First-principles data

| formula | symmetry | system | theory | remark | result | measured |
|---|---|---|---|---|---|---|
| orthorhombic sodium lanthanum zirconium oxide NaLaZr2O6 | Pmma | +2.4% biaxial strain in the (010) plane | CHGNet 0.3.0 (machine-learned potential) | - | volume 14 Å^3/atom | - |
| Nb2Ni21B6 | Fm-3m | - | PBE | - | largest local magnetic moment (spin contribution) 0.000 μ_B | - |
| Bi2Te2Se | - | sheet, +2.4% biaxial strain in its plane | PBE0@PBE | - | theoretical energy gap 1.7 eV | - |
| trigonal Te | P3121 | - | r2SCAN+D4 | - | isotropic shear modulus μ (Hill approximation) 14.23 GPa; VRH Young's modulus 34.67 GPa; second-order elastic constant C11 27.55 GPa; second-order elastic constant C12 6.71 GPa; second-order elastic constant C13 20.50 GPa | shear modulus = 15.7 GPa (291 K), Young's modulus = 41 GPa, C11 = 33 GPa (single crystal), C12 = 9 GPa (single crystal, 293 K, ultrasonic), C13 = 25 GPa (single crystal, 295 K, sound velocity) |
| trigonal gallium aluminum telluride Ga5Al3Te8 | P3m1 | - | PET-OMat-S+D3(BJ) (machine-learned potential) | - | formation energy per atom -0.3 eV per atom | - |
| LiAsSe2 | R-3m | - | PBEsol+D3(BJ) | doubtful | hole conductivity effective mass (directional harmonic mean) 0.416 m₀ | - |
| tetragonal YTi2S4I | P4/mmm | - | PBEsol | - | average DOS within approximately ±0.2 eV of the Fermi level 0.483 states/eV per atom | - |
| hexagonal tantalum(IV) telluride | P6_3/mmc | - | PET-OMAD-S (machine-learned potential) | doubtful: it includes the strain energy of another functional's geometry | total-energy difference E − E_C2/m 21.96 meV per atom | - |
| trigonal yttrium scandium indium nitride YScInN3 | P3m1 | - | PET-OMAD-S (machine-learned potential) | - | isotropic shear modulus μ (Hill approximation) 98.15 GPa; VRH Young's modulus 248.4 GPa; second-order elastic constant C11 334.9 GPa; second-order elastic constant C12 109.6 GPa; second-order elastic constant C13 93.57 GPa; second-order elastic constant C33 325.0 GPa | - |
| GeBiSb3Se7 | P3m1 | - | LDA | doubtful | isotropic shear modulus μ (Hill approximation) 33.05 GPa; VRH Young's modulus 81.47 GPa; second-order elastic constant C11 108.1 GPa; second-order elastic constant C12 27.79 GPa; second-order elastic constant C13 32.49 GPa; second-order elastic constant C33 65.55 GPa | - |
| rhombohedral intermetallic AuCu6 | R-3m | -0.5% uniaxial strain along [0001] | PBEsol | - | a 2.634 angstrom; cell length c 43.18 angstrom; ρ_calc 11.10 g/cm³; average nearest-neighbor distance 2.509 angstrom; d_min(Au–first shell) 2.634 angstrom; maximum distance from Au to its first-shell neighbors 2.728 angstrom | - |
| tetragonal hafnium titanium oxide Hf3TiO8 | P-4m2 | - | PBE0 | - | theoretical E_g^dir 4.553 eV | - |
| AlAs | Pa-3 | - | HSE06 | - | theoretical energy gap 1.0 eV | AlAs (phase not stated): band gap = 2.2 eV (at 0 or 4 K) |
| orthorhombic Cd3SeTe2 | Imm2 | - | LDA | - | Debye temperature Θ_D from the average sound velocity 172.4 K | - |
| L12 Pt3Fe | - | - | PW91 | - | average DOS within approximately ±0.2 eV of the Fermi level 0.988 states/eV per atom; mean Fermi velocity ⟨v_F⟩ 3.315 10⁵ m/s; spin polarization around the Fermi energy -31.93 %; largest local magnetic moment (spin contribution) 3.313 μ_B | ordered moment = 3.3 μB (for Fe, in the phase with alternating ferromagnetic (110) sheets, on a bulk sample) |
| Hf4ZrCN4 | Imm2 | -1.6% biaxial strain in the (001) plane | MACE-MPA-0 (machine-learned potential) | - | strain-induced change in total energy 10.65 meV per atom; mean in-plane normal stress in the tension-positive convention -9.234 GPa | - |
| spinel CdIn2O4 | Fd-3m | on the lattice of ZnIn2O4 | PBEsol | - | theoretical E_g^dir 1.197 eV | - |
| orthorhombic SnTeO4 | Cmmm | at 15 GPa | GW (G0W0 from PBE) | - | theoretical E_g^dir 2.818 eV | - |
| Ag2MnSnS4 | I-42m | +1% biaxial strain in the (001) plane | PBEsol | - | (001) out-of-plane strain -1.446 % | - |
| monoclinic strontium lanthanum vanadium oxide Sr4LaV5O15 | C2/m | - | r2SCAN | - | theoretical lowest unoccupied minus highest occupied band energy on the Brillouin-zone sampling grid (can exceed the band gap, 0 if smaller than 0.1 eV) 0.00 eV | - |
| cubic Al4Sb3As | P-43m | - | PBEsol | - | lowest q = 0 optical phonon frequency ν_opt (minus sign if imaginary) 64.31 cm^-1 | - |
| orthorhombic intermetallic Ti5Nb | Pmmm | +2.4% biaxial strain in the (010) plane | LDA | - | average DOS within approximately ±0.2 eV of the Fermi level 1.940 states/eV per atom | - |
| orthorhombic intermetallic NbRuCo | Imma | - | PBEsol | - | average DOS within approximately ±0.2 eV of the Fermi level 1.349 states/eV per atom; isotropic shear modulus μ (Hill approximation) 112.4 GPa; VRH Young's modulus 296.1 GPa | - |
| monoclinic AlTaN2O | C2/m | +2.4% biaxial strain in the (001) plane | PBEsol | - | electron band mass 0.48 m₀ | - |